DFT results

Formula  Space group  Case  experiment  Method  Mean atomic volume [Å3/atom]
Nb2CrCu  Fm-3m  -  -  vdW-DF-C09  15
CsBrF2  R-3m  -  -  r2SCAN+D3(BJ)  23
NiPdSi₄  P4/mmm  -  -  DFT-LDA  14
Rh₅Pb  R32  -  -  AM05  15
Cs₃TaSeTe₃  R3m  -  -  DFT (PBEsol)  45
B₄P₃Sb  P3m1  -0.5% [11̄00] uniaxial strain  -  DFT (PBEsol)  13
In₂GaBi₃  I4̄m2  -  -  DFT (PBEsol)  36
LuTi₂Ga₄  I4/mmm  -  -  HSE12+SOC  17
Ba2MgCu  R3m  -  -  DFT (PBEsol)  39
Nb4B2SnS  P-6m2  -  -  rVV10  16
wurtzite cadmium sulphide  P6₃mc  -  volume 25.12 Å³/atom (diffraction)  PET-OMAD-S+D3(BJ) (machine-learned potential)  24
PtN₂O₂  R3̄m  (0001) biaxial strain, ε = +1.5%  -  HSE06+D3  14
HgZn₂SSe₂  P3m1  -  -  PET-MAD-S 1.6 (machine-learned potential)  24
Au₂AgAl  R3̄m  -  -  DFT-LDA  16
CaNb₂Ir₂  I4/mmm  -  -  rSCAN  21
Sc₂PbTiO₆  R3  (0001) biaxial strain, ε = +1.2%  -  DFT (PBEsol)  12
Mo₄ZnC₂P  P6̄m2  -  -  MACE-MPA-0 (machine-learned potential)  13
Sn₂Hg₂ZnS₅  R3m  -  -  HISS+SOC  28
YHfZr₂N  P4/mmm  -  -  mBEEF  20
CaHN  I4mm  -  -  PET-OMAD-S (machine-learned potential)  11
BaSrBiAsO₆  R3  -  -  hybrid DFT (HSE06)  14
yttrium(III) sulfide  Fddd  -  Y2S3 (P21/m): volume 23.57 Å³/atom (293 K, diffraction)  SOGGA11  27
barium phosphide  P3̄m1  -  -  DFT-LDA  33
La₂InTe  Cmcm  -  -  BEEF-vdW  34